Computed values

HLE16 predicts that RbKHfCl6 (I-4) (remark: doubtful) has a hole eff. mass (directional harmonic avg.) of 5.272 m0. DFT (PBEsol) predicts that Sc2SnTe (I-42d) has a volume per atom of 34.5 Å3/atom. DFT (PBEsol) predicts that orthorhombic MgAg₂GeTe₄ (Ama2) has a total-energy difference E − E(ordered I4̄2m) of -1.454 meV atom⁻¹. PBEsol+D3(BJ) predicts that CaSnO3 (R-3) (-4.5% biaxial strain in the (0001) plane, other dimensions held) (remark: doubtful) has a hole eff. mass (directional harmonic avg.) of 2.304 m0. HSE03 gives tetragonal Sc₃Zn₂In intermetallic (P4/mmm) a DOS near EF (about ±0.2 eV) of 0.488 states/eV per atom. DFT-LDA gives trigonal ordered Cd₀.₅Mg₀.₅Se₀.₂₅Te₀.₇₅ (P3m1) a volume per atom of 30.8 Å3/atom. HSE06 hybrid DFT gives orthorhombic Ir₃Fe intermetallic (Cmcm) (+2% (001) biaxial strain) a calculated electronic band gap of 0.00 eV. PET-OMat-S+D3(BJ) (machine-learned potential) gives triclinic C₅H₅NSe₃ (P1̄) (remark: without LO-TO splitting) a top zone-centre optical mode of 3061 cm⁻¹. r2SCAN meta-GGA gives NbW2MoS8 (P3m1) a DOS near EF (about ±0.4 eV) of 0.195 states/eV per atom. optPBE-vdW predicts that monoclinic CdSnAsSb (Cc) (+2% strain along [001], no Poisson relaxation) has a calculated electronic band gap of 0.00 eV. DFT (PBEsol) gives tetragonal sodium strontium tin selenide (Na₂SrSnSe₄) (I4̄2m) (remark: without LO-TO splitting) a top zone-centre optical mode of 230 cm⁻¹. DFT-LDA gives carbon dioxide phase I a volume per atom of 12.4 Å3/atom. When it is measured, the volume is 14.82 Å³/atom (150 K, diffraction).